| Compound | Symmetry | System | experiment | Theory | Mean atomic volume [A^3/atom] |
|---|---|---|---|---|---|
| HgZn7Te8 | Pm | +1.5% (010) biaxial strain | - | r²SCAN | 30 |
| Li2MnO2F | Cc | - | - | PBEsol | 9 |
| MoC | P63/mmc | at 10 gigapascals | - | PBE | 10 |
| NbMn2Al | Fm-3m | - | - | PET-OMat-S (machine-learned potential) | 14 |
| In6P5As | Pmm2 | - | - | PET-OMat-S (machine-learned potential) | 27 |
| Ba2SrTi3O9 | Cmmm | at 5 GPa | - | PET-OMat-S (machine-learned potential) | 12 |
| AlB2-type ScB2 | - | at 6 gigapascals | ScB2 (P6/mmm) at ambient pressure: volume = 10.08 Å³/atom (diffraction) | PBEsol | 10 |
| HfMoO4 | Pc | - | - | PBEsol | 11 |